Na$_{4}$B$_{2}$O$_{5}$ (C2/c)
functional: r²SCAN
bulk modulus B$_{0}$: 58 GPa

CuP$_{2}$O$_{6}$ (C2/c)
functional: r²SCAN
bulk modulus B$_{0}$: 57 GPa

Mg$_{6}$CoFe$_{17}$O$_{31}$N (P1)
functional: r²SCAN
bulk modulus B$_{0}$: 178 GPa

MoGaAs (Fdd2)
functional: r²SCAN
bulk modulus B$_{0}$: 141 GPa

CoIrZn$_{2}$ (I4/mmm)
functional: r²SCAN
bulk modulus B$_{0}$: 181 GPa

Mg2SiB48C2 (C222)
functional: r²SCAN
bulk modulus B$_{0}$: 216 GPa

YFe2SiC (Cmcm)
functional: r²SCAN
bulk modulus B$_{0}$: 142 GPa

Rh2Nb4O15 (C2/c)
functional: r²SCAN
bulk modulus B$_{0}$: 127 GPa

BaSn$_{2}$Sb$_{2}$ (Pnma)
functional: r2SCAN+rVV10
bulk modulus B$_{0}$: 37 GPa

Sr$_{7}$Sc$_{2}$Hf$_{4}$V$_{2}$As$_{2}$O$_{17}$ (I4/mmm)
functional: r²SCAN
bulk modulus B$_{0}$: 127 GPa

TiAg$_{7}$ (Fm$\bar{3}$m)
functional: r²SCAN
bulk modulus B$_{0}$: 99 GPa

L21 Co$_{2}$MnSb
functional: r²SCAN
bulk modulus B$_{0}$: 182 GPa

Sr$_{2}$NiN$_{2}$ (I4/mmm)
functional: r²SCAN
bulk modulus B$_{0}$: 77 GPa

BeCN2 (Cc)
functional: r²SCAN
bulk modulus B$_{0}$: 178 GPa

La$_{5}$Ti$_{4}$N$_{10}$ (I4/mmm)
functional: r²SCAN
bulk modulus B$_{0}$: 149 GPa

CoPd$_{2}$In$_{3}$ (P$\bar{3}$m1)
functional: GGA-PBEsol
bulk modulus B$_{0}$: 137 GPa

Ti3Mn3GaSi2 (P-62m)
functional: GGA-PBEsol
bulk modulus B$_{0}$: 192 GPa

MnPt$_{4}$Ag (P4/mmm)
functional: r²SCAN
bulk modulus B$_{0}$: 199 GPa

V$_{2}$FeB$_{2}$ (P4/mbm)
functional: r²SCAN
bulk modulus B$_{0}$: 262 GPa

GdCoAl$_{2}$ (Cmcm)
functional: r²SCAN
bulk modulus B$_{0}$: 88 GPa

Hf$_{3}$TaSb$_{4}$ (R3)
functional: r²SCAN
bulk modulus B$_{0}$: 126 GPa

MgVO$_{2}$ (C2/m)
functional: r2SCAN+U
bulk modulus B$_{0}$: 176 GPa

Ca$_{4}$Cu$_{3}$TiO$_{9}$ (Ima2)
functional: r2SCAN+U
bulk modulus B$_{0}$: 114 GPa

GaV2O4 (P2/c)
functional: r2SCAN+U
bulk modulus B$_{0}$: 198 GPa

NiMn2Te4 (P21/c)
functional: r2SCAN+rVV10
bulk modulus B$_{0}$: 21 GPa

K$_{2}$SnTe$_{3}$ (Cmce)
functional: r²SCAN
bulk modulus B$_{0}$: 16 GPa

Cu$_{2}$MoO$_{5}$ (Cmce)
functional: r2SCAN+U
bulk modulus B$_{0}$: 50 GPa

InSe (I4/m)
functional: r2SCAN+rVV10
bulk modulus B$_{0}$: 18 GPa
experimental value: InSe (3-layer polytype, R3m): bulk modulus 35 GPa (ultrasonic measurement)

Mn2Ga5 (P4/mbm)
functional: r²SCAN
bulk modulus B$_{0}$: 83 GPa

TaMn2Fe6 (I41/amd)
functional: r²SCAN
bulk modulus B$_{0}$: 173 GPa

ZrTcO$_{4}$ (P$\bar{4}$2$_{1}$m)
functional: r²SCAN
bulk modulus B$_{0}$: 230 GPa

orthorhombic MnP (Pnma)
functional: r²SCAN
bulk modulus B$_{0}$: 107 GPa
experimental value: bulk modulus 116 GPa (MnP-type orthorhombic, high-pressure diffraction)